DFT results

DFT-PBE run on Ga4B2P5Sb (P3m1), neutral Ga vacancy (site 1 of 4), 36-atom cell finished: density of states within about 0.4 eV of the Fermi level = 0.161 states/eV per atom
PBE+D3(BJ) run on GaAl5As4Sb2 (P1), neutral Ga-on-Sb antisite (next to 3 Al and 1 Ga), 24-atom cell, from the pure elements (remark: doubtful: it includes the strain energy of another functional's geometry) finished: formation energy = 1.54 eV
DFT-HSE06 run on potassium tetrachloropalladate(II) (No. 123) finished: calculated band gap = 3.23 eV [observed: optical gap = 1.83 eV (single crystal, 8 K, optical absorption)]
DFT-PBE run on SrCd (No. 221) finished: lattice constant a = 4.074 Å, density = 4.911 g/cm³, mean distance to the nearest neighbour = 3.528 Å, mean distance from Sr to its 8 nearest neighbours = 3.528 Å [observed: a = 4.011 Å (CsCl type)]
PET-MAD-S 1.6 (machine-learned potential) run on SrCaF4 (No. 166), (11-20) slab, 5.9 Å thick finished: surface energy = 0.69 J/m²
DFT-r2SCAN run on TiVO4 (P-421m), (100) surface, 9.1 Å film finished: ionization potential = 5.77 eV
DFT-PBEsol run on GeSi2 (P3m1), neutral Si vacancy (site 4 of 8), 48-atom cell finished: mean outward shift of the defect site's first shell of neighbours = -0.314 Å, largest shift of a host atom = 0.431 Å
DFT-PBE run on FeCoPd2 (No. 47), Ga atom occupying a Fe lattice site, 1 out of 8 finished: lattice constant a = 2.700 Å, lattice constant b = 3.750 Å, lattice constant c = 5.409 Å, mean distance from the doped site to its 12 nearest neighbours = 2.719 Å, change in volume per atom = 0.394 %
PBE+D3(BJ) run on NbMoW2Te8 (No. 6) finished: formation energy = -0.21 eV per atom
DFT-r2SCAN run on LuSH (No. 129), neutral missing S atom, 24-atom host supercell, chemical potentials taken from the elemental phases finished: formation energy = 4.24 eV
DFT-PBE run on zinc-blende indium nitride, (110) slab, 8.8 Å thick finished: ionization potential = 5.18 eV
SevenNet-0+D3(BJ) (machine-learned potential) run on cubic hafnium(IV) nitride, neutral missing N atom, N-rich limit, 28-atom supercell finished: formation energy = 2.68 eV
DFT-r2SCAN run on In3Al2P2As3 (No. 8), neutral missing As atom (site 2 of 3), calculated in a cell of 30 atoms (remark: doubtful) finished: net spin moment of the cell = 0.334 μB, largest spin moment on one atom = 0.034 μB
DFT-r2SCAN run on CrGaO3 (No. 161) finished: calculated widest gap near the Fermi level = 2.442 eV, calculated gap between filled and empty levels = 2.442 eV
WC run on rutile VO2 (P42/mnm) finished: volume = 9.6 Å³ per atom [observed: volume = 9.77 Å³/atom (diffraction)]
PET-OMat-S (machine-learned potential) run on W3MoB8 (No. 156) finished: elastic constant C44 = 212.2 GPa, Poisson's ratio (Hill average) = 0.226
PET-OMAD-S (machine-learned potential) run on AlGa3Sb4 (No. 215), neutral Al self-interstitial, 32-atom host supercell, chemical potentials taken from the elemental phases finished: formation energy = 1.47 eV
DFT-PBEsol run on K5Ba2Sb3 (I4/mmm) finished: shear modulus (Hill average) = 8.37 GPa, Young's modulus (Hill average) = 21.29 GPa, elastic constant C11 = 27.93 GPa, elastic constant C12 = 11.00 GPa, elastic constant C13 = 10.08 GPa, elastic constant C33 = 22.89 GPa
DFT-PBEsol run on Ta3NbC4 (Pm-3m) (remark: doubtful) finished: density of states within about 0.4 eV of the Fermi level = 0.322 states/eV per atom
DFT-PBE run on CoNiGe2Si2 (No. 160), (11-20) slab, 3.9 Å thick finished: work function = 4.54 eV
r2SCAN+D3(BJ)-ATM run on MgAu2Al (P63/mmc), (10-10) surface, 11.5 Å film (remark: doubtful: it includes the strain energy of another functional's geometry) finished: surface energy = 1.61 J/m²
PBE+U+D3 run on lanthanum copper oxysulfide (No. 187), (11-20) slab, 6.0 Å thick finished: electron affinity = 1.63 eV
DFT-PBE run on beta-silicon nitride, C atom occupying a N lattice site (site 1 of 2), 1 out of 16 finished: net spin moment of the cell = 1 μB, largest spin moment on one atom = 0.354 μB
HSE06@PBE run on HfSSe (P21/m) finished: calculated smallest direct gap = 1.551 eV
DFT-PBEsol run on Ge3STe2 (No. 8), neutral missing Te atom (site 2 of 2), 24-atom host supercell, chemical potentials taken from the elemental phases finished: formation energy = 2.17 eV
DFT-PBEsol run on GaAlAs2 (No. 8) finished: volume = 23.0 Å³ per atom
rev-vdW-DF2 run on CuFeI4 (No. 10) finished: mean spacing of the layers = 6.598 Å
DFT (LDA) run on Cu2GaBSe4 (No. 82) finished: mean electron effective mass = 0.11 electron masses
r2SCAN+D3(BJ) run on ScTaS6 (Pm), sheet, 1 layer (remark: doubtful) finished: work function = 4.38 eV
DFT-r2SCAN run on selenium (No. 152), substitutional Bi atom, -2.25% (0001) epitaxial strain, dopant fraction 1/27 finished: substitution energy = 0.09 eV
AM05 run on tungsten disulfide, two-dimensional structure (remark: doubtful) finished: electron affinity = 5.54 eV
GFN1-xTB (tight binding) run on GeSi3C3Sn (No. 156), neutral missing Si atom (site 1 of 3), calculated in a cell of 32 atoms finished: density of states within about 0.4 eV of the Fermi level = 0.234 states/eV per atom